Within r²SCAN, antiperovskite Y3SnC is found to have an atomic volume of 23.3 Å^3/atom.

strontium magnesium arsenide (Sr2Mg7As6) [No. 164] was studied in r²SCAN+rVV10, where its atomic volume equals 23.5 Å^3/atom.

Within PBE, indium rhodium sulfide (InRhS2) [No. 160] is found to have an atomic volume of 20.0 Å^3/atom.

Within r²SCAN+rVV10, PbBrF [Pnma] is found to have an atomic volume of 22.9 Å^3/atom. Measurements on PbBrF (P4/nmm) find a volume of 22.10 Å³/atom (diffraction).

Within r²SCAN, intermetallic NaAg2 [No. 227] is found to have an atomic volume of 20.6 Å^3/atom. In the lab, it shows a volume of 20.72 Å³/atom (diffraction).

barium indium nitride (Ba3InN) [No. 12] was studied in r²SCAN, where its atomic volume equals 36.3 Å^3/atom.

tetragonal YPO4 was studied in r²SCAN+D4, where its atomic volume equals 11.9 Å^3/atom. In experiments on it, the volume is 11.94 Å³/atom (diffraction).

Within r²SCAN, Cs2(NH2)F [Cm] is found to have an atomic volume of 21.5 Å^3/atom.

copper titanium telluride (Cu4TiTe4) [No. 215] was studied in r²SCAN, where its atomic volume equals 23.8 Å^3/atom.

Li4Ba3Si2N6 [C2/m] was studied in r²SCAN, where its atomic volume equals 13.4 Å^3/atom.

barium palladium arsenide (BaPdAs2) [No. 63] was studied in r²SCAN+rVV10, where its atomic volume equals 23.3 Å^3/atom.

ThSbTe2 [Amm2] was studied in rev-vdW-DF2, where its atomic volume equals 31.1 Å^3/atom.

Within r²SCAN, ordered Ba2Hg0.5Cd0.5As2 [No. 8] is found to have an atomic volume of 32.9 Å^3/atom.

Ca5Ga5Si3H2 [No. 160] was studied in r²SCAN, where its atomic volume equals 20.4 Å^3/atom.

Within r²SCAN+rVV10, lithium lanthanum oxide (LiLaO2) [No. 129] is found to have an atomic volume of 17.3 Å^3/atom.

ordered Zr0.25Ti0.75H [No. 65] was studied in PBEsol, where its atomic volume equals 10.4 Å^3/atom.

PdSi3P4 [No. 121] was studied in r²SCAN+rVV10, where its atomic volume equals 18.1 Å^3/atom.

Within r²SCAN, zinc gallium selenide (ZnGa2Se4) [No. 112] is found to have an atomic volume of 24.2 Å^3/atom.

Within r²SCAN+rVV10, lead iodide (PbI2) [No. 62] is found to have an atomic volume of 38.2 Å^3/atom. Measurements on PbI2 (R-3m) find a volume of 41.84 Å³/atom (diffraction).

Within rev-vdW-DF2, InSnSeCl [No. 31] is found to have an atomic volume of 28.0 Å^3/atom.

sodium bismuth tin telluride (NaBiSn2Te4) [No. 10] was studied in r²SCAN+rVV10, where its atomic volume equals 31.6 Å^3/atom.

scandium hafnium osmium antimonide (Sc3Hf3OsSb2) [No. 189] was studied in r²SCAN, where its atomic volume equals 22.1 Å^3/atom.

Hg2SCN [No. 12] was studied in r²SCAN+D4, where its atomic volume equals 21.7 Å^3/atom.

BaIr2P2 [I4/mmm] was studied in r²SCAN+rVV10, where its atomic volume equals 19.7 Å^3/atom. In experiments on it, the volume is 19.58 Å³/atom (diffraction).

intermetallic La2Cd14Zn3 [No. 166] was studied in r²SCAN, where its atomic volume equals 21.5 Å^3/atom.

Lu4PNCl4 [No. 164] was studied in r²SCAN+rVV10, where its atomic volume equals 20.8 Å^3/atom.

Within r²SCAN+D4, HI3O8 [P21/c] is found to have an atomic volume of 13.6 Å^3/atom. Experiment gives HI3O8 (P21/c) a volume of 13.78 Å³/atom (299 K, diffraction).

Within r²SCAN, BaGa2Se2S2 [No. 66] is found to have an atomic volume of 27.8 Å^3/atom.

Within r²SCAN, cesium thallium indium fluoride (Cs2TlInF6) [No. 225] is found to have an atomic volume of 21.1 Å^3/atom.

Bi2(IO3)3(IO4) [No. 19] was studied in r²SCAN, where its atomic volume equals 15.9 Å^3/atom. Experimentally, it has a volume of 15.62 Å³/atom (163 K, diffraction).

Within r²SCAN+rVV10, tantalum sulfide (TaS2) [No. 156] is found to have an atomic volume of 19.7 Å^3/atom. As measured, TaS2 (Fmm2) has a volume of 35.06 Å³/atom (diffraction).

Within r²SCAN, terbium rhodium oxide (TbRhO3) [No. 62] is found to have an atomic volume of 11.5 Å^3/atom. In the lab, it shows a volume of 11.51 Å³/atom (294 K, diffraction).